Simulation summary

Compound  Symmetry  System  Theory  Remark  Result  lab value
YAlO3  Imma  +0.75% uniaxial strain along [001]  PBE  -  calculated band gap 4.33 eV  -
Pb3 Se2 Sn2 Te3  I4mm, tetragonal  -1.5% uniaxial strain along [110]  PBE  -  lattice constant a 4.473 Å; lattice constant c 32.28 Å; density 7.199 g/cm³; mean distance to the nearest neighbour 3.026 Å; shortest distance from Sn to its first shell of neighbours 3.034 Å; longest distance from Sn to its first shell of neighbours 3.401 Å  -
fcc Ir  -  -  GFN1-xTB (tight binding)  -  shear modulus (Hill average) 110.5 GPa; Young's modulus (Hill average) 282.7 GPa; elastic constant C11 352.9 GPa; elastic constant C12 142.8 GPa; elastic constant C44 114.3 GPa; Poisson's ratio (Hill average) 0.279  shear modulus = 209 GPa (fcc), Young's modulus = 520 GPa (fcc), C11 = 580 GPa (fcc, 298 K), C12 = 242 GPa (single crystal, 300 K), C44 = 256 GPa (single crystal, 300 K), Poisson's ratio = 0.26
GeSi2  I-4m2  -  PBEsol  -  lattice constant a 3.892 Å; lattice constant c 16.51 Å; density 3.421 g/cm³; mean distance to the nearest neighbour 2.377 Å  -
Ge1 O8 Si3  R3m, rhombohedral  -  r²SCAN  -  calculated smallest direct gap 5.206 eV  -
PbNaAgSnSe4  C2  at 2 GPa  r²SCAN  -  mean electron effective mass 0.46 m_e  -
C3 Si2  R3m, rhombohedral  at 9 GPa  non-SCC DFTB (tight binding)  -  volume 10.0 Å³/atom  -
ilmenite-type MnSnO3  -  +0.75% shear strain between [11-20] and [0001]  PBEsol  not the ground state  largest spin moment on one atom 4.435 μB; energy relative to the unstrained cell 0.076 meV/atom; shear stress 0.280 GPa  -
Cl1 N1 Zn2  R3m, rhombohedral  -1% biaxial strain in the (0001) plane  PBE+D3(BJ)  -  volume 16.3 Å³/atom  -
B2 WMo  -  -  PBE  -  bulk modulus 284 GPa  -
α-cristobalite SiO2  P43212  at 10 GPa  LDA  -  hole mass (harmonic mean over directions) 1.587 m_e  -
C4 Nb1 Ta3  C2/m, monoclinic  -  PET-OMat-S (machine-learned potential)  -  formation energy -0.61 eV/atom  -
EuGe2-type CaSi2  P-3m1  -  PBEsol  -  volume 20.9 Å³/atom  volume = 22.25 Å³/atom (diffraction)
Ge3 Si7  Cm, monoclinic  -1.6% uniaxial strain along [010]  PBE  doubtful: the gap is so narrow that the bands may be inverted  hole mass (harmonic mean over directions) 0.177 m_e  -
Pd3 Pt5 Si8  Pm, monoclinic  +2% uniaxial strain along [001]  PBEsol  -  density of states within about 0.4 eV of the Fermi level 0.269 states/eV per atom; energy relative to the unstrained cell 3.183 meV/atom; uniaxial stress, positive in tension 3.331 GPa  -
O3 S1  R-3c, rhombohedral  -  PBE0@PBE  -  calculated band gap 3.77 eV  -
Bi1 Mn1 S3  C2/m, monoclinic  -  r2SCANh  -  calculated band gap 0.85 eV  -
AgAuCuBi  P3m1  on the lattice of AgAuCuSn  PBE  -  calculated band gap 0.00 eV  -
Ga1 O3 Sc1  C2/m, monoclinic  -  optB88-vdW  doubtful  mean electron effective mass 1.19 m_e  -
Sr2TiTaO6  P4/mmm  +1.5% biaxial strain in the (001) plane, other dimensions held  PET-MAD-S 1.6 (machine-learned potential)  -  energy relative to the unstrained cell 7.654 meV/atom; mean in-plane stress, positive in tension 6.258 GPa  -
Sb1 Se2  C2/c, monoclinic  -  HSE06@PBE  doubtful: the step to a band edge, which was taken from another method's bands, may not hold here  calculated band gap 0.68 eV  -
Cd1 O2 Zn1  P3m1, trigonal  -1% biaxial strain in the (0001) plane  PBEsol  -  energy relative to the unstrained cell 1.300 meV/atom; mean in-plane stress, positive in tension -1.371 GPa  -
Ba1 Ca2 O1 Pb1  P4/mmm, tetragonal  +0.5% biaxial strain in the (100) plane  PBE  -  energy relative to the unstrained cell 0.241 meV/atom; mean in-plane stress, positive in tension 0.359 GPa  -
K1 La1 Te2  R-3m, rhombohedral  +3% uniaxial strain along [1-100]  LDA  -  calculated smallest direct gap 2.060 eV  -